First-principles data

Calculations on LaGa₂ in Fd-3m with MS-PBEl yield a density of states within about 0.4 eV of the Fermi level of 0.541 states/eV per atom. Calculations on Sb at the Cd position (Sb_Cd) (next to 1 Se and 3 Te) in Cd₃ZnSeTe₃ in Pmm2 (1 in 12) with LDA (remark: doubtful: the moment doesn't fit the electron count, so bands are partly filled on this k-mesh) yield a net spin moment of the cell of 0.750 μB and a largest spin moment on one atom of 0.385 μB. With AM05, we obtain for cadmium metasilicate in R-3 a volume of 10 Å³/atom. When CdSiO3 (P21/c) is measured, the volume is 12.62 Å³/atom (293 K, diffraction). Calculations on Sn substituting for Ge (site 2 of 3) in Ti3Nb3Ge4 in C2 (1 in 12) with r2SCAN yield a lattice constant a of 9.681 Å, a lattice constant b of 9.722 Å, a lattice constant c of 3.521 Å, a mean distance from the doped site to its 9 nearest neighbours of 2.747 Å and a change in volume per atom of 1.646 %.